Simulation summary

According to r²SCAN, Mo1 N6 Si2 Ti2 in P-3m1 has a formation energy of -1.25 eV/atom.

According to r²SCAN, Fe1 Pd3 in R-3m has a formation energy of -0.15 eV/atom. In the lab, Fe1 Pd3 (Pm-3m) shows a formation enthalpy of -63.99 kJ/mol (high-temperature direct synthesis calorimetry).

According to r²SCAN, Al1 Co1 Fe2 in Immm has a formation energy of -0.24 eV/atom.

At the r²SCAN level, Hf2 Nb9 Tc1 in P4/mmm shows a formation energy of -0.08 eV/atom.

According to r²SCAN, Ca1 Co2 Ni1 O6 in P63/m has a formation energy of -1.69 eV/atom.

At the HSE level, Cu2 S4 Ti1 Zn1 in I-4 shows a formation energy of -0.89 eV/atom.

According to r²SCAN, Ir1 Pa1 Sn1 in F-43m has a formation energy of -0.76 eV/atom.

At the vdW-DF3-opt2 level, Hf1 Te2 W1 in P21/m shows a formation energy of -0.08 eV/atom.

According to r²SCAN, Al1 Re2 Ta1 in Fm-3m has a formation energy of -0.29 eV/atom.

According to r2SCAN+U, Mg3 O6 W1 in R3 has a formation energy of -2.76 eV/atom.

According to vdW-DF3-opt2, Nb4CN2S2 in P-3m1 has a formation energy of -1.11 eV/atom.

At the r²SCAN level, N1 Zr2 in I41/amd shows a formation energy of -1.38 eV/atom.

According to r2SCAN+rVV10, Cs4Te3SeS2 in Pm has a formation energy of -0.98 eV/atom.

According to r²SCAN, Ni15 O16 in P-1 has a formation energy of -1.13 eV/atom.

At the r2SCAN+rVV10 level, Ra1 Se3 Ti1 in P21 (treated as non-magnetic) shows a formation energy of -1.77 eV/atom.

According to r2SCAN+rVV10, Cs1 Ge2 I6 In1 in R3 has a formation energy of -0.62 eV/atom.

At the r²SCAN level, Ge1 Hf2 O12 Ti3 in Pc shows a formation energy of -3.22 eV/atom.

According to vdW-DF-cx, Na5Ca2LaN2 in R-3m has a formation energy of -0.55 eV/atom.

At the r²SCAN level, Ag2CdSnSe4 in P2/m shows a formation energy of -0.36 eV/atom. As measured, Ag2CdSnSe4 (orthorhombic, Cmc21) has a formation enthalpy of -300.8 kJ/mol (298 K, EMF).

According to r²SCAN, As1 Li3 Rh4 in R-3m has a formation energy of -0.32 eV/atom.

At the r2SCAN+rVV10 level, Mo3 Te3 Tl1 in P63/m shows a formation energy of -0.34 eV/atom.

At the r2SCAN+U level, Cu2 Hf1 Mg1 O4 in Pnnm shows a formation energy of -2.39 eV/atom.

According to r²SCAN, Al1 Co3 Fe4 in Im-3m has a formation energy of -0.15 eV/atom.

According to r²SCAN, Al4 Be2 Ni1 in Cmcm has a formation energy of -0.14 eV/atom.

According to r2SCAN+U, O9 Ta2 V4 in P-1 has a formation energy of -2.66 eV/atom.

At the r²SCAN level, Dy2O3 in Ia-3 shows a formation energy of -3.91 eV/atom. Experimentally, Dy2O3 (Ia-3) has a formation enthalpy of -445.8 kcal/mol, or -3.866 eV/atom (298 K, combustion calorimetry).

At the HSE level, In7 Sb3 Te6 in C2 shows a formation energy of -0.36 eV/atom.

According to r2SCAN+rVV10, Cl2 Fr4 Se1 in Cmmm has a formation energy of -1.72 eV/atom.

According to r2SCAN+rVV10, Ba1 F1 Sb1 Se2 in Pmn21 has a formation energy of -1.92 eV/atom.

At the r²SCAN level, N1 Sc3 Si1 in Pm-3m shows a formation energy of -1.23 eV/atom.

At the r²SCAN level, As1 Mg1 Sb1 Sn1 in I212121 shows a formation energy of -0.30 eV/atom.

According to r²SCAN, Ba1 O3 Sb1 in R-3 has a formation energy of -2.20 eV/atom.